Calculated properties

Nb7Ta2 [C2/m, no. 12], -1% biaxial strain parallel to (100); DFT-PBEsol; volume 17 Å³ per atom
AsInO3 [Pna21, no. 33]; MACE-MPA-0 (machine-learned potential); volume 14 Å³ per atom
indium orthoniobate (InNbO4) [Cmmm, no. 65]; DFT-PBEsol; volume 12 Å³ per atom [expt.: InNbO4 (P2/c): volume 11.96 Å³/atom (diffraction)]
Zn3S2Se [P63mc, no. 186]; PET-MAD-S 1.6 (machine-learned potential); volume 21 Å³ per atom
Al3Cu [P2/c, no. 13]; PET-OMat-S (machine-learned potential); volume 15 Å³ per atom
InBPSb [Pmm2, no. 25]; HSE12s; volume 21 Å³ per atom
La2Al2Te [R-3m]; mBEEF; volume 29 Å³ per atom
InTlCs2Te2 [Pm, no. 6], SL with (m, n) = (1, 1); MS2; volume 45 Å³ per atom